Task: estimate the DFT-PBE result for ordered Mg0.5Cd0.5Te (No. 123) (-1.5% strain applied along the [001] axis) (remark: without LO-TO splitting).
Answer: highest-frequency Γ mode without LO–TO splitting 157 cm⁻¹

Q: What does SevenNet-l3i5 (machine-learned potential) give for SrFBr (P63/mmc) (remark: without LO-TO splitting)?
A: The highest-frequency Γ mode without LO–TO splitting is 268 cm⁻¹.

Task: estimate the DFT (LDA) result for scandia (No. 167) (remark: without LO-TO splitting).
Answer: highest-frequency Γ mode without LO–TO splitting 655 cm⁻¹
In the lab, Sc2O3 (Ia-3) shows a highest zone-centre phonon of 669 cm⁻¹ (powder, Raman).

Q: What does GFN1-xTB (tight binding) give for tin (No. 63) (remark: without LO-TO splitting)?
A: The highest-frequency Γ mode without LO–TO splitting is 240 cm⁻¹.
Experimentally, Sn (β-Sn, I41/amd) has a highest zone-centre phonon of 126.6 cm⁻¹ (Γ5 mode, zero-pressure value of fit to pressure data, Raman spectroscopy).

Q: What does PET-OMat-S (machine-learned potential) give for nickel monoboride (No. 194) ((0001)-plane biaxial strain: +3%, cell clamped out of plane) (remark: without LO-TO splitting)?
A: The highest-frequency Γ mode without LO–TO splitting is 1102 cm⁻¹.

Task: estimate the PET-MAD-S 1.6 (machine-learned potential) result for Sc2In3AlN6 (No. 25) (remark: without LO-TO splitting).
Answer: highest-frequency Γ mode without LO–TO splitting 690 cm⁻¹

Q: What does DFT-PBEsol give for germanium monosulfide (No. 160) (ε_biax = -3% in the (0001) plane) (remark: doubtful; without LO-TO splitting)?
A: The highest-frequency Γ mode without LO–TO splitting is 153 cm⁻¹.

Q: What does DFT-PBE give for Cu3Au-type PtNi3 (remark: without LO-TO splitting)?
A: The highest-frequency Γ mode without LO–TO splitting is 246 cm⁻¹.

Task: estimate the SevenNet-0 (machine-learned potential) result for ordered PbSe0.5Te0.5 (No. 156) (remark: without LO-TO splitting).
Answer: highest-frequency Γ mode without LO–TO splitting 100 cm⁻¹

Q: What does DFT (LDA) give for ScBP2 (No. 156) (remark: without LO-TO splitting)?
A: The highest-frequency Γ mode without LO–TO splitting is 735 cm⁻¹.

Task: estimate the PET-OMAD-S (machine-learned potential) result for YGa4AlN6 (No. 156) (remark: without LO-TO splitting).
Answer: highest-frequency Γ mode without LO–TO splitting 745 cm⁻¹

Q: What does DFT-PBE give for a freestanding sheet of ordered Bi2Se1.5Te1.5 (remark: without LO-TO splitting)?
A: The highest-frequency Γ mode without LO–TO splitting is 161 cm⁻¹.